PBE+D3(BJ) predicts that Be2C [Fm-3m] has a calculated min. direct gap of 4.152 eV.
PBEsol predicts that trigonal MgGeN2 [P3m1, #156] ((0001) plane strained biaxially by -0.75%) has a calculated min. direct gap of 0.284 eV. As measured, MgGeN2 (Pna21) has a band gap of 4.28 eV (film, optical transmittance).
GW (G0W0@PBEsol) predicts that cubic ZnO [F-43m, #216] has a calculated min. direct gap of 1.826 eV. In experiments on it, the band gap is 3.27 eV (zinc blende).
HSE06 gives wurtzite CdS (under 1 GPa) a calculated min. direct gap of 2.036 eV. In experiments on CdS (P63mc) at ambient pressure, the band gap is 2.4 eV (bulk).
HSE06@PBE gives antifluorite Li2S [Fm-3m] (+3% biaxial strain in the (110) plane, other dimensions held) a calculated min. direct gap of 5.006 eV.
GW (G0W0@PBE) predicts that wurtzite ZnS [P6_3mc, #186] has a calculated min. direct gap of 3.460 eV. Measurements on ZnS (P63mc) find a band gap of 3.91 eV (2H, 2 K, gap at Gamma).
PBEsol predicts that tetragonal ordered In0.5Ga0.5N [P-4m2, #115] has a calculated min. direct gap of 0.293 eV. In the lab, In0.5Ga0.5N (alloy, wurtzite, P63mc) shows a band gap of 1.75 eV (film, 295 K, optical absorption).
GW (G0W0@PBE) predicts that zinc-blende GaP ((001) plane strained biaxially by -1.6%) has a calculated min. direct gap of 2.882 eV. As measured, unstrained GaP (F-43m) has a smallest direct gap of 2.78 eV (298 K, at zone centre).
AM05 gives trigonal CaZn2Sb2 [P-3m1, #164] ((0001) plane strained biaxially by -2%) (remark: doubtful: the gap is so narrow that the bands may be crossed or inverted) a calculated min. direct gap of 0.055 eV. As measured, unstrained CaZn2Sb2 (P-3m1) has a band gap of 0.26 eV (polycrystal, thermal gap from the Seebeck maximum).
HSE06@PBE predicts that MgZnO2 [P3m1] (+1.5% uniaxial strain along [0001]) has a calculated min. direct gap of 3.545 eV. In the lab, MgZnO2 (alloy, P63mc) shows a band gap of 4.5 eV (film).
LDA predicts that SiSn [P-6m2] has a calculated min. direct gap of 0.325 eV.
HSE06@PBE gives B1 SrS (under 8 GPa) a calculated min. direct gap of 3.685 eV. As measured, SrS (NaCl structure, Fm-3m) at ambient pressure has a smallest direct gap of 4.83 eV (2 K, at X).